Compound  Space group  Functional  Average volume per atom [A^3/atom]  expt.
Fe3(BO3)2  Pnnm  r²SCAN  9.8  -
Li11Mg2Ga5Al6O24  P1  r²SCAN  10.5  -
RbRa27In24OSe19  Cm  r2SCAN+rVV10  36.2  -
lutetium cobalt copper boride (Lu2Co3CuB4)  P-4m2  r²SCAN  10.9  -
lithium tellurate (Li2TeO4)  R-3c  r²SCAN  10.9  Li2TeO4 (P4122): volume = 10.82 Å³/atom (diffraction)
Fe2TcTl intermetallic  I4/mmm  r²SCAN  15.6  -
Na3Mg4CdOF11  Pm  r2SCAN+rVV10  11.1  -
Dy6Co2Ga intermetallic  Immm  r²SCAN  24.1  -
Sc7Pd39BeSn8Si  Imm2  PBEsol  16.6  -
sodium hafnium aluminum silicide (NaHf2Al7Si)  P4/nmm  r²SCAN  17.9  -
PtHgCd intermetallic  P-62m  r²SCAN  18.7  -
NaTaO2(SO4)  I4/mcm  r²SCAN  13.4  -
La2PS  R-3m  r²SCAN  26.8  -
Re9Al8Si10  P4/nmm  r²SCAN  13.4  -
iridium platinum phosphide (Ir3Pt5P3)  Pmmm  r²SCAN  14.9  -
YTeCl  Pnma  r²SCAN  30.8  -